We ran OFR2 on MgZn₂SeTe₂ in Imm2 (remark: doubtful: it includes the strain energy of another functional's geometry) and found that its E_f is -0.7 eV per atom.
When ordered Si₀.₅Ge₀.₃₇₅Sn₀.₁₂₅ in P3m1 is calculated with SCAN, the E_f is 0.1 eV per atom.
When Cu₂P in Fm-3m is calculated with DFT (LDA), the E_f is -0.1 eV per atom.
We ran r2SCAN+SOC on TlGeP in P3m1 and found that its E_f is 0.1 eV per atom.
We ran DFT-HSE06 on Ti₃Zn₂CuGa₆ in C2/m and found that its E_f is -0.4 eV per atom.
When CoAuSn4 in P4/mmm is calculated with DFT-r2SCAN, the E_f is 0.0 eV per atom.
When Ag₂HgGeS₂Se₂ in C2 is calculated with DFT-PBEsol, the E_f is -0.2 eV per atom.
When YScPtPd in F-43m is calculated with optB86b-vdW, the E_f is -1.1 eV per atom.
When Ca4SeTe3 in Cmmm is calculated with MS2 (remark: doubtful: it includes the strain energy of another functional's geometry), the E_f is -1.8 eV per atom.
When Ti2Zn2C in R-3m is calculated with DFT-r2SCAN, the E_f is -0.5 eV per atom.
When Sc₄AuCu₃ in P4/mmm is calculated with DFT-HSE06, the E_f is -0.4 eV per atom.
When Hf₃Zr₃C in P1 is calculated with DFT (LDA) (remark: doubtful: it includes the strain energy of another functional's geometry), the E_f is -0.2 eV per atom.
We ran PET-MAD-S 1.6 (machine-learned potential) on GaAl2N2Sb in Cm and found that its E_f is -0.6 eV per atom.
When ScTiSnN in P63mc is calculated with DFT-PBEsol, the E_f is -1.3 eV per atom.
When ordered In₀.₈₇₅Al₀.₁₂₅Sb in R3m is calculated with PET-MAD-S 1.6+D3(BJ) (machine-learned potential), the E_f is -0.2 eV per atom.
When ordered Ba₀.₅Sr₀.₅As in P-6m2 is calculated with PET-OMAD-S (machine-learned potential), the E_f is -1.1 eV per atom.
When BiInSe₂ in R-3m is calculated with DFT (LDA) (remark: doubtful: it includes the strain energy of another functional's geometry), the E_f is -0.4 eV per atom.
We ran DFT-HSE06 on ordered Mg₀.₅Zn₀.₅La₂ in P4/mmm (remark: doubtful: it includes the strain energy of another functional's geometry) and found that its E_f is -0.1 eV per atom.
When MoNi2Si2 in P4/mbm is calculated with LAK (remark: doubtful: it includes the strain energy of another functional's geometry), the E_f is -0.3 eV per atom.
When ordered Hf₀.₅Zr₀.₅Au in P4mm is calculated with DFT-PBEsol, the E_f is -0.6 eV per atom.
We ran DFT-r2SCAN on SrC₆ in R-3m and found that its E_f is -0.2 eV per atom.
We ran DFT-r2SCAN on ordered Ba₀.₅Sr₀.₅Mg₂As₂ in C2/m and found that its E_f is -1.2 eV per atom.
We ran DFT-r2SCAN on CsBr3 in P-1 and found that its E_f is -1.2 eV per atom. Measurements on CsBr3 (Pnma) find a formation enthalpy of -432.6 kJ/mol (298.15 K, National Bureau of Standards evaluation of measurements).
When CdSnAsSb in I2₁2₁2₁ is calculated with DFT (LDA), the E_f is 0.0 eV per atom.
When Zr3Sb in Pm-3m is calculated with DFT-HSE06 (remark: doubtful: it includes the strain energy of another functional's geometry), the E_f is -0.5 eV per atom.
When FeCo in Amm2 is calculated with DFT-PBEsol (remark: doubtful), the E_f is 0.1 eV per atom.
We ran TM on V₈Pt in I4/mmm and found that its E_f is -0.2 eV per atom.
When CaLaPt in Cmcm is calculated with DFT-r2SCAN, the E_f is -0.8 eV per atom.
We ran r2SCAN+D3(BJ)-ATM on LiLuC₂O₆ in R-3 and found that its E_f is -2.3 eV per atom.
When LiZn₂InO₄ in I-42m is calculated with DFT-r2SCAN, the E_f is -1.8 eV per atom.
When FrScTe₂ in P6₃/mmc is calculated with MS1 (remark: doubtful: it includes the strain energy of another functional's geometry), the E_f is -1.3 eV per atom.
We ran DFT-PBEsol on Nd₂BiO₂ in I4/mmm and found that its E_f is -2.6 eV per atom.